r²SCAN run on Ba₂O₆ReZn (Fm3̄m, no. 225), neutral vacancy on the O sublattice, 40-site supercell (remark: doubtful) finished: largest spin moment on one atom = 1.125 μB
PET-OMat-S (machine-learned potential) run on RuSiZr (Cc, no. 9), neutral vacancy on the Si sublattice (next to 6 Ru and 3 Zr), 36-atom supercell, referenced to the pure elements finished: defect formation energy = 3.3 eV
r²SCAN run on Y4ZnC2Bi (P-6m2), (11-20) surface, 7.2 Å film finished: density of states within about 0.2 eV of the Fermi level = 0.319 states/eV per atom
GGA-PBEsol run on CuO₂Rb (C2/c, no. 15), (100)-oriented surface, 9.6 Å slab finished: electron affinity = 4.7 eV
HSE03 run on alpha-O₃W (P4/ncc, no. 130), (101)-oriented surface, 6.6 Å slab finished: electron affinity = 6.1 eV; vs experiment: O3W (P21/c): electron affinity 6.4 eV
PET-OMat-S (machine-learned potential) run on Sr2MgCu3As4 (P-4m2), neutral Mg vacancy, 40-atom cell, from the pure elements finished: defect formation energy = 1.4 eV
GW (G0W0@r²SCAN) run on HgO (P3221), Cd substituting for Hg, 1 in 12 finished: theoretical widest gap near the Fermi level = 2.336 eV, theoretical gap between filled and empty levels = 2.336 eV; vs experiment: undoped HgO (Pnma): band gap 2.2 eV (at an unstated temperature)
r²SCAN run on C₆NbZr₅ (C2/m, no. 12), Si substitutional on C (site 2 of 2), on 1 of 18 sublattice sites finished: substitution energy = 2.8 eV
GGA-PBEsol run on ScHf4In5 (P4/mmm) finished: density of states within about 0.4 eV of the Fermi level = 0.695 states/eV per atom
r²SCAN+rVV10 run on AlCu₂Ti (P2/m, no. 10), neutral vacancy on the Ti sublattice, 36-atom supercell, referenced to the pure elements (remark: doubtful: it includes the strain energy of another functional's geometry) finished: defect formation energy = 1.1 eV
GGA-PBEsol run on AuPt (P4/mmm, no. 123) finished: volume = 16 Å³/atom
r²SCAN run on CIn₂Ti₄ (I4₁/amd, no. 141), (001)-oriented surface, 6.4 Å slab finished: mean distance to the nearest neighbour = 2.323 Å, distance between the film's outermost nuclei = 4.242 Å, shortest distance between two atoms = 2.039 Å
LDA run on Cd₂Mg₂S₃Te (P3m1, no. 156), (112̄0)-oriented surface, 8.4 Å slab finished: ionization energy = 5.7 eV
r²SCAN run on AgAl₆Cu (Fm3̄m, no. 225), Mn substitutional on Cu, on 1 of 4 sublattice sites (remark: doubtful) finished: substitution energy = -0.6 eV
HSEsol run on Bi₃Sr₂ (Pnna, no. 52), (001)-oriented surface, 6.6 Å slab finished: work function = 3.7 eV
r²SCAN run on Al₃N₇Sc₄ (Cm, no. 8), O substitutional on N (site 4 of 7), on 1 of 21 sublattice sites (remark: doubtful) finished: substitution energy = -2.7 eV